Computed values

G0W0 from r2SCAN run on cubic ZnS2 (Pa-3, no. 205), structure from r2SCAN relaxation finished: theoretical VBM–CBM gap = 2.71 eV [measured: band gap 2.7 eV]
vdW-DF2 run on perovskite MgKF3 (Pm-3m, no. 221) finished: theoretical VBM–CBM gap = 6.92 eV
HLE17 run on K2ReH9 (P-62m), on the r2SCAN structure finished: theoretical VBM–CBM gap = 6.12 eV
vdW-DF3-opt2 run on CeOs4P12 (Im-3) finished: theoretical VBM–CBM gap = 0.23 eV [measured: optical gap 0.3 eV (filled skutterudite, optical)]
LC-ωPBE run on VOCl (Pmmn), on the r2SCAN+U+rVV10 structure finished: theoretical VBM–CBM gap = 8.89 eV [measured: band gap 2.0 eV (bulk)]
HISS run on CsTmZnTe3 (Cmcm), on the r2SCAN+rVV10 structure (remark: 4f levels left out) finished: theoretical VBM–CBM gap = 2.35 eV
HSEsol run on demicheleite-(Cl) (BiSCl) (Pnma, no. 62) finished: theoretical VBM–CBM gap = 2.55 eV [measured: band gap 1.9 eV (powder)]
RPBE run on alpha-MgH2 (P42/mnm) finished: theoretical VBM–CBM gap = 3.87 eV
DFT (r2SCAN) run on Cs2HgSn3Se8 (P212121) finished: theoretical VBM–CBM gap = 1.54 eV [measured: band gap 1.96 eV (orthorhombic)]
PBE0 run on Pb2V2O5(SeO3)2 (P-1) finished: theoretical VBM–CBM gap = 4.57 eV [measured: Pb2V2O5(SeO3)2 (triclinic): band gap 2.39 eV]
OFR2 run on stannite SnCdCu2Se4 finished: theoretical VBM–CBM gap = 0.00 eV [measured: band gap 0.96 eV (tetragonal)]
rev-vdW-DF2 run on BaAg2SnS4 (I222) finished: theoretical VBM–CBM gap = 0.25 eV [measured: band gap 1.88 eV (orthorhombic, single crystal)]
DD-RSH-CAM with spin-orbit coupling run on alpha-VAg3O4, structure from r2SCAN relaxation finished: theoretical VBM–CBM gap = 2.66 eV
r2SCAN+D4 run on scheelite-type NaIO4 finished: theoretical VBM–CBM gap = 2.64 eV
DFT (PBE) run on cubic perovskite ZrCaO3 finished: theoretical VBM–CBM gap = 3.31 eV
HSEsol run on monoclinic CuO (C2/c) finished: theoretical VBM–CBM gap = 2.49 eV